With DFT-HSE06, we obtain for Li2HPS4 (P1) (uniaxially strained by -2% along [100]) a cell length c of 6.408 angstrom, a density of 1.897 g/cm^3, an average nearest-neighbor distance of 1.945 angstrom and an avg. transverse strain ε_T of 0.826 %.

Calculations on tetragonal Mo2B (I4/mcm) (+1.5% biaxial strain in the (100) plane) with DFT-r2SCAN yield a cell length c of 4.829 angstrom, a density of 9.043 g/cm^3, an average nearest-neighbor distance of 2.379 angstrom, a shortest Mo–neighbor distance in the first coordination shell of 2.379 angstrom, a longest Mo–neighbour distance in the first coordination sphere of 3.087 angstrom and a strain perpendicular to the (100) plane of -1.158 %. As measured, unstrained Mo2B (I4/mcm) has a density of 9.3 g/cm³. As measured, unstrained Mo2B (tetragonal I4/mcm) has a = 5.547, c = 4.739 Å (0 K).

Calculations on Pt5Pd2Zn (I4/mmm) ((100) biaxial strain, ε = +2.4%) with DFT-r2SCAN yield a cell length c of 16.11 angstrom, a density of 17.16 g/cm^3, an average nearest-neighbor distance of 2.729 angstrom, a shortest Pt–neighbor distance in the first coordination shell of 2.714 angstrom, a longest Pt–neighbour distance in the first coordination sphere of 2.902 angstrom and a strain perpendicular to the (100) plane of -3.311 %.

Calculations on HgGeTe (C2/m) with DFT-PBEsol yield a cell length c of 4.382 angstrom, a density of 7.743 g/cm^3, an average nearest-neighbor distance of 2.837 angstrom and a conventional unit cell angle β of 90.46 degrees.

With DFT-r2SCAN, we obtain for Cr5Ir (P4/mmm) ((100) biaxial strain, ε = -1%) (remark: doubtful) a cell length c of 8.963 angstrom, a density of 9.601 g/cm^3, an average nearest-neighbor distance of 2.543 angstrom, a shortest Ir–neighbor distance in the first coordination shell of 2.634 angstrom, a longest Ir–neighbour distance in the first coordination sphere of 3.010 angstrom and a strain perpendicular to the (100) plane of 0.495 %.

Calculations on Pu5Si3 (I4/mcm) with DFT-PBEsol (remark: doubtful) yield a cell length c of 5.256 angstrom. In the lab, it shows a = 11.409, c = 5.448 Å (W5Si3 type).

Calculations on VNbO5 (P4/nmm) (+0.75% uniaxial strain along [100]) with r²SCAN+D3(BJ) yield a cell length c of 3.982 angstrom, a density of 4.058 g/cm^3, an average nearest-neighbor distance of 1.780 angstrom, a shortest V–neighbor distance in the first coordination shell of 1.610 angstrom, a longest V–neighbour distance in the first coordination sphere of 1.610 angstrom and an avg. transverse strain ε_T of -0.382 %.

With DFT-r2SCAN, we obtain for Mn3Cu2Cd3 (Immm) (remark: doubtful) a cell length c of 14.97 angstrom.

With DFT-r2SCAN, we obtain for ZrIr2Co (P4/mmm) ((100) biaxial strain, ε = -2.4%) a cell length c of 3.755 angstrom, a density of 15.60 g/cm^3, an average nearest-neighbor distance of 2.672 angstrom, a shortest Zr–neighbor distance in the first coordination shell of 2.672 angstrom, a longest Zr–neighbour distance in the first coordination sphere of 2.754 angstrom and a strain perpendicular to the (100) plane of 2.277 %.

With DFT-r2SCAN, we obtain for Zr3O (P6_322) ((11-20) biaxial strain, ε = +3%) a cell length c of 5.353 angstrom, a density of 6.524 g/cm^3, an average nearest-neighbor distance of 2.263 angstrom, a shortest Zr–neighbor distance in the first coordination shell of 2.244 angstrom, a longest Zr–neighbour distance in the first coordination sphere of 2.320 angstrom and a strain perpendicular to the (11-20) plane of -3.333 %. As measured, Zr3O (P6322) has a = 5.617, c = 5.185 Å (powder, doped, neutron diffraction).

With DFT-r2SCAN, we obtain for LiCaLuF6 (P3) (uniaxially strained by +1.6% along [1-100]) a cell length c of 3.542 angstrom, a density of 5.521 g/cm^3, an average nearest-neighbor distance of 2.172 angstrom, a shortest Li–neighbor distance in the first coordination shell of 2.085 angstrom and a longest Li–neighbour distance in the first coordination sphere of 2.296 angstrom.